Calculated properties

Q: What does DFT (r2SCAN) give for Cd2Ga2O5 (cadmium gallium oxide) (space group R3m)?
A: The cell length a is 3.287 Å, the lattice constant c is 36.52 Å, the crystallographic density Dx is 6.479 g/cm³, the average nearest-neighbor distance ⟨dNN⟩ is 2.038 Å and the mean interatomic distance between cadmium and its 4 nearest neighbouring atoms is 2.156 Å.

Task: estimate the DFT (PBEsol) result for UCo4Sn (space group F-43m).
Answer: cell length a 6.859 Å, crystallographic density Dx 12.20 g/cm³, average nearest-neighbor distance ⟨dNN⟩ 2.542 Å and mean interatomic distance between cobalt and its 6 nearest neighbouring atoms 2.425 Å

Q: What does DFT (r2SCAN) give for HfZrTi2N4 (space group P2/m)?
A: The cell length a is 5.367 Å, the b lattice parameter is 3.127 Å, the lattice constant c is 5.418 Å, the crystallographic density Dx is 8.172 g/cm³, the average nearest-neighbor distance ⟨dNN⟩ is 2.180 Å and the angle between the a and c axes of the conventional cell is 109.6 °.

Q: What does hybrid DFT (HSE06) give for Rb2LaReN4 (space group I-4)?
A: The cell length a is 6.279 Å, the lattice constant c is 8.861 Å, the crystallographic density Dx is 5.248 g/cm³, the average nearest-neighbor distance ⟨dNN⟩ is 2.191 Å and the mean interatomic distance between rubidium and its 4 nearest neighbouring atoms is 3.045 Å.

Task: estimate the DFT (r2SCAN) result for the Ta-Ru-In compound TaRu2In (space group Fm-3m).
Answer: cell length a 6.329 Å, crystallographic density Dx 13.04 g/cm³, average nearest-neighbor distance ⟨dNN⟩ 2.741 Å and mean interatomic distance between tantalum and its 8 nearest neighbouring atoms 2.741 Å

Q: What does DFT (r2SCAN) give for Zr2TeSe (space group Pmc21)?
A: The cell length a is 3.694 Å, the b lattice parameter is 6.852 Å, the lattice constant c is 7.241 Å, the crystallographic density Dx is 7.049 g/cm³, the average nearest-neighbor distance ⟨dNN⟩ is 2.784 Å and the mean interatomic distance between zirconium and its 8 nearest neighbouring atoms is 2.970 Å.

Q: What does DFT (r2SCAN) give for the V-Pt compound V4Pt (space group R-3m)?
A: The cell length a is 4.235 Å, the lattice constant c is 13.05 Å, the crystallographic density Dx is 9.804 g/cm³, the average nearest-neighbor distance ⟨dNN⟩ is 2.520 Å and the mean interatomic distance between vanadium and its 14 nearest neighbouring atoms is 2.770 Å.

Task: estimate the DFT (r2SCAN) result for Hf3Ru2Ir (space group P4/mmm).
Answer: cell length a 3.264 Å, lattice constant c 9.591 Å, crystallographic density Dx 15.11 g/cm³, average nearest-neighbor distance ⟨dNN⟩ 2.803 Å and mean interatomic distance between hafnium and its 8 nearest neighbouring atoms 2.808 Å

Q: What does DFT (r2SCAN) give for HfAuGeSi (space group P4/nmm)?
A: The cell length a is 3.868 Å, the lattice constant c is 9.249 Å, the crystallographic density Dx is 11.43 g/cm³, the average nearest-neighbor distance ⟨dNN⟩ is 2.722 Å and the mean interatomic distance between hafnium and its 12 nearest neighbouring atoms is 2.949 Å.

Task: estimate the DFT (r2SCAN) result for TiCoB3 (titanium cobalt boride) (space group Cmcm).
Answer: cell length a 3.120 Å, b lattice parameter 17.42 Å, lattice constant c 3.004 Å, crystallographic density Dx 5.665 g/cm³, average nearest-neighbor distance ⟨dNN⟩ 1.923 Å and mean interatomic distance between titanium and its 12 nearest neighbouring atoms 2.352 Å

Task: estimate the DFT (PBEsol) result for Fe3C (space group P6322).
Answer: cell length a 4.581 Å, lattice constant c 4.256 Å, crystallographic density Dx 7.708 g/cm³, average nearest-neighbor distance ⟨dNN⟩ 1.889 Å and mean interatomic distance between iron and its 2 nearest neighbouring atoms 1.889 Å
When Fe3C (P6322) is measured, a = 4.77, c = 4.35 Å (ε). When Fe3C (cementite, Pnma) is measured, the density is 7.67 g/cm³ (300 K, powder X-ray diffraction).

Q: What does r²SCAN+D3(BJ) give for USb2O6 (space group C2/m)?
A: The cell length a is 13.57 Å, the b lattice parameter is 3.978 Å, the lattice constant c is 5.090 Å, the crystallographic density Dx is 7.194 g/cm³, the average nearest-neighbor distance ⟨dNN⟩ is 1.935 Å and the angle between the a and c axes of the conventional cell is 104.0 °.
Experimentally, it has a = 13.49, b = 4.003, c = 5.142 Å (crystal structure determination, on the paper's own axes).

Q: What does DFT (r2SCAN) give for WIr2Ga (space group P4/mmm)?
A: The cell length a is 2.833 Å, the lattice constant c is 7.181 Å, the crystallographic density Dx is 18.39 g/cm³, the average nearest-neighbor distance ⟨dNN⟩ is 2.665 Å and the mean interatomic distance between tungsten and its 12 nearest neighbouring atoms is 2.772 Å.

Q: What does DFT (PBEsol) give for A-type gadolinia?
A: The cell length a is 3.705 Å, the lattice constant c is 5.834 Å, the crystallographic density Dx is 8.677 g/cm³, the average nearest-neighbor distance ⟨dNN⟩ is 2.299 Å and the mean interatomic distance between gadolinium and its 7 nearest neighbouring atoms is 2.393 Å.
Measurements on Gd2O3 (cubic D5_3, Ia-3) find a density of 7.407 g/cm³.

Q: What does DFT (PBEsol) give for PbFCl-type NdSeF?
A: The cell length a is 3.993 Å, the lattice constant c is 7.027 Å, the crystallographic density Dx is 7.179 g/cm³, the average nearest-neighbor distance ⟨dNN⟩ is 2.670 Å and the mean interatomic distance between selenium and its 13 nearest neighbouring atoms is 3.205 Å.
In the lab, it shows a = 4.02 Å (PbFCl type).

Q: What does DFT (r2SCAN) give for the Ti-Ni-Pt-Al compound TiNiPt2Al2 (space group Amm2)?
A: The cell length a is 3.922 Å, the b lattice parameter is 3.858 Å, the lattice constant c is 11.20 Å, the crystallographic density Dx is 10.79 g/cm³, the average nearest-neighbor distance ⟨dNN⟩ is 2.569 Å and the mean interatomic distance between aluminum and its 12 nearest neighbouring atoms is 2.695 Å.